DFT results

We ran r²SCAN on Na2Te5 [C2/m, monoclinic] (remark: without LO-TO splitting) and found that its maximum zone-center phonon frequency (no LO-TO splitting) is 172 cm^-1.
When Mo3W2Al [P4/mmm, tetragonal] is calculated with PET-OMat-S (machine-learned potential), the incompressibility is 225 GPa.
When ScAgZn2 [F-43m, cubic] is calculated with MACE-MPA-0 (machine-learned potential), the incompressibility is 78 GPa.
When ZrVI6 [P-31m, trigonal] is calculated with DFT-LDA (remark: not the ground state; without LO-TO splitting), the maximum zone-center phonon frequency (no LO-TO splitting) is 230 cm^-1.
We ran QSGW on SrNbNO2 [P4mm, tetragonal] and found that its theoretical minimum direct energy gap is 4.158 eV. Experiment gives SrNbNO2 (alloy, I4/mcm) a band gap of 1.9 eV (optical absorption edge).
When ZnScInSSe3 [P1, triclinic] is calculated with r²SCAN (remark: without LO-TO splitting), the maximum zone-center phonon frequency (no LO-TO splitting) is 341 cm^-1.
We ran r²SCAN on AlNbO4 [I-4m2] and found that its length of lattice vector a is 3.803 Å, its c lattice constant is 9.462 Å, its calculated density is 4.463 g/cc, its nearest-neighbor distance averaged over all atoms is 1.924 Å, its minimum distance from Al to its nearest neighbors is 1.905 Å and its maximum distance from Al to its first-shell neighbors is 1.937 Å.
When YB [R-3m, rhombohedral] is calculated with HSE, the lowest optical phonon frequency at Γ (imaginary shown as negative) is 135.4 cm^-1.
When GaAl2As3 [I-4m2, tetragonal] (uniaxial strain ε = +2% along [001]) is calculated with GFN1-xTB (tight binding), the strain energy is 1.434 meV/atom and the stress along the uniaxial loading direction (positive for tension) is 1.040 GPa.
We ran PBEsol+DMFT on BaPd2Sn2 [C2/m, monoclinic] (uniaxial strain ε = +0.8% along [100]) and found that its theoretical band-gap energy is 0.00 eV.
We ran PET-OMAD-S (machine-learned potential) on Ti2NbN3 [I4/mmm, tetragonal] (remark: without LO-TO splitting) and found that its maximum zone-center phonon frequency (no LO-TO splitting) is 593 cm^-1.
When Au3In [P6_3/mmc, hexagonal] is calculated with HSEsol+SOC, the theoretical band-gap energy is 0.00 eV.
When ordered InTa0.5Nb0.5O4 [P2, monoclinic] is calculated with r²SCAN, the theoretical band-gap energy is 3.93 eV.
When AgLiHgSiTe4 [I-4, tetragonal] is calculated with GGA-PBEsol, the incompressibility is 37 GPa.
We ran r²SCAN+SOC on TiNb4 [Fmmm] and found that its DOS within ~0.4 eV of EF is 1.416 states/eV per atom.
When AgAlSe2 [P-4m2] is calculated with r²SCAN, the length of lattice vector a is 3.938 Å, the c lattice constant is 6.329 Å, the calculated density is 4.953 g/cc and the nearest-neighbor distance averaged over all atoms is 2.471 Å. In the lab, AgAlSe2 (chalcopyrite, I-42d) shows a density of 5.07 g/cm³ (X-ray).